Si2GeC3 in Cm, Cm order with 33% unlike pairs
functional: GAM
calculated electronic band gap: 2.2 eV

ordered Ta0.5Nb0.5Ir3 in P-6m2
functional: HSE06 hybrid DFT
calculated electronic band gap: 0.0 eV

B20 PtAl in P213, -0.8% uniaxial strain along [001]
functional: HSE06 hybrid DFT
calculated electronic band gap: 0.0 eV
experimental value: unstrained PtAl (cubic chiral B20 (FeSi type), P213): band gap 0 eV (metallic, no gap)

Li6AsBi in P-6m2
functional: DFT (PBEsol)
calculated electronic band gap: 0.2 eV

HfZrTiPtS8 in P2/m
functional: r2SCAN+rVV10
calculated electronic band gap: 0.6 eV

Ge2SiN4 in I-42d, -2% uniaxial deformation along [001]
functional: r2SCAN meta-GGA
calculated electronic band gap: 3.1 eV

C13H6Cl2N3O2 in P2_1/c
functional: N12-SX
calculated electronic band gap: 1.1 eV

Ir5GaAl4 in P4/mmm
functional: LAK
calculated electronic band gap: 0.0 eV

Y2MnIr4As3 in P-4m2
functional: DFT-LDA
remark: not the ground state
calculated electronic band gap: 0.0 eV

TiAgPtAl in I-4m2, in the unit cell of TiCoPtAl
functional: rev-vdW-DF2
calculated electronic band gap: 0.0 eV

CdHfF6 in P4/mmm, biaxially strained by -0.75% in the (001) plane
functional: r2SCAN meta-GGA
calculated electronic band gap: 0.0 eV

SrAg2 in P6/mmm
functional: HSE03
calculated electronic band gap: 0.0 eV